Simulation summary

According to GGA-PBE, β-Ge3N4 in P63/m has a volume of 12.7 Å³ per atom.

According to DFT-LDA, W5Si3 in I4/mcm (+2% uniaxial strain along [001]) has a volume of 14.1 Å³ per atom.

According to AM05, ScBi₃O₆ in P3̄m1 has a hole mass (harmonic mean over directions) of 1.629 m_e.

At the GGA-PBE level, lead hafnate in I4/m (biaxially strained by +3% in the (001) plane) shows a hole mass (harmonic mean over directions) of 1.138 m_e.

According to PBE+D3(BJ), 2H-WSe2 in P63/mmc (+1% uniaxial strain along [1-100]) has a mean transverse strain of -0.162 %.

According to r²SCAN, SnGeSi2O8 in C2 (+1.6% uniaxial strain along [100]) has a lattice constant a of 7.230 Å, a lattice constant b of 7.061 Å, a lattice constant c of 7.173 Å, a density of 3.406 g/cm³, a mean distance to the nearest neighbour of 1.660 Å and a shortest distance from Si to its first shell of neighbours of 1.623 Å.

At the HSE06@PBE level, NaAuBr₂ in R3̄m (under an applied pressure of 0.5 GPa) shows a calculated band gap of 1.89 eV.

According to GGA-PBE, Mn₇CrP₂As₄ in Cm has a magnetic moment of 0.00 μB per atom.

According to B3LYP, PbGeSi₄N₈ in F4̄3m has a calculated smallest direct gap of 3.726 eV.

At the vdW-DF-C09 level, AlScInN₃ in C2/c (ordered, space group C2, 71% unlike pairs) shows a calculated band gap of 1.95 eV.

According to rSCAN, C3Si3N8 in Pm (remark: doubtful: it includes the strain energy of another functional's geometry) has a formation energy of -0.10 eV per atom.

At the GGA-PBEsol level, ordered Mg₀.₅Zn₀.₅O in R3̄m (ε_[0001] = -1%, uniaxial) shows a lattice constant a of 3.014 Å, a lattice constant c of 14.47 Å, a density of 5.322 g/cm³, a mean distance to the nearest neighbour of 2.108 Å, a shortest distance from O to its first shell of neighbours of 2.098 Å and a longest distance from O to its first shell of neighbours of 2.137 Å.

According to GGA-PBE, BaCdBiF in P4/nmm (+2% [001] uniaxial strain, lateral dimensions fixed) has a mean distance to the nearest neighbour of 2.888 Å, a shortest distance from Cd to its first shell of neighbours of 3.044 Å and a longest distance from Cd to its first shell of neighbours of 3.330 Å.

At the PET-MAD-S 1.6 (machine-learned potential) level, Ga₂AlN₃ in P3m1 shows a volume of 11.1 Å³ per atom.

According to GW (G0W0 from LDA), HfSSe in P3m1 (biaxially strained by -1.5% in the (0001) plane) has a calculated smallest direct gap of 1.972 eV.

At the HSE06@PBE level, Ge₂Bi₂Te₅ in Cm (ε_[010] = -1%, uniaxial) (remark: doubtful) shows a calculated band gap of 0.51 eV.

At the revPBE level, Cs₂Cd₃N₂S in P6/mmm (remark: doubtful: it includes the strain energy of another functional's geometry) shows a formation energy of 0.14 eV per atom.

According to GGA-PBEsol, ordered ScGa₀.₅Al₀.₅O₃ in Cm (biaxially strained by +3.6% in the (100) plane) has an energy relative to the unstrained cell of 15.62 meV/atom and a mean in-plane stress, positive in tension of 6.319 GPa.

According to DFT-LDA, ordered Ta₀.₅Nb₀.₅C in P6̄m2 (ε_[112̄0] = +2%, uniaxial) has a density of states within about 0.2 eV of the Fermi level of 0.447 states/eV per atom and a mean Fermi velocity of 5.925 10⁵ m/s.

At the PBE+D3(BJ) level, a sheet of CuAlAsI (+4.8% biaxial strain in its plane) (remark: doubtful) shows an energy relative to the unstrained cell of 14.13 meV/atom.

According to GGA-PBE, B2 TaMo (biaxially strained by +0.5% in the (111) plane) (remark: without LO-TO splitting) has a highest zone-center phonon of 221 cm⁻¹.

According to GGA-PBEsol, a sheet of HfZrVSe₆ (strained +2% along both in-plane axes) has a work function of 5.47 eV.

According to r2SCAN+rVV10, WHfS₄ in P3m1 (fixed WHfSe₄ cell) has a density of states within about 0.2 eV of the Fermi level of 0.268 states/eV per atom.

At the GGA-PBEsol level, CaCu₂Si₂ in I4/mmm shows a volume of 15.8 Å³ per atom. In experiments on CaCu2Si2 (I4/mmm), the volume is 16.32 Å³/atom (diffraction).

At the GGA-PBEsol level, Mg₃NiO₄ in Pm3̄m shows a volume of 9.1 Å³ per atom.

According to GGA-PBE, lacunar spinel V₄AlS₈ in F4̄3m has a density of states within about 0.4 eV of the Fermi level of 0.406 states/eV per atom and a largest spin moment on one atom of 1.207 μB.

At the PET-OMat-S (machine-learned potential) level, CuCoNi₂ in R3̄m shows a formation energy of 0.01 eV per atom.

According to PET-OMAD-S+D3(BJ) (machine-learned potential), ordered W₀.₅Mo₀.₅S₂ in P6̄m2 (ε_[112̄0] = -2.4%, uniaxial) has an energy relative to the unstrained cell of 7.360 meV/atom and a uniaxial stress, positive in tension of -6.045 GPa.

According to r²SCAN, δ3-molybdenum mononitride (ε_[11̄00] = -2%, uniaxial) (remark: doubtful: the cells may differ in a second way, such as a distortion that only some of them made, so their differences needn't come from the stated change) has a mean distance to the nearest neighbour of 2.149 Å, a shortest distance from Mo to its first shell of neighbours of 2.130 Å and a longest distance from Mo to its first shell of neighbours of 2.226 Å.

According to DFT-LDA, TiNbVN3 in Imm2 (+1.5% biaxial strain in the (100) plane) has a volume of 9.5 Å³ per atom.

According to DFT-LDA, wurtzite SiGe in P63mc (+2.4% biaxial strain in the (11-20) plane) has a lowest optical phonon at the zone centre (negative if imaginary) of 73.11 cm⁻¹.

According to EAM (force field), ordered W₀.₆Mo₀.₄ in C2/m ([001]–[010] shear strain: +3%) has an energy relative to the unstrained cell of 6.175 meV/atom and a shear stress of 4.162 GPa.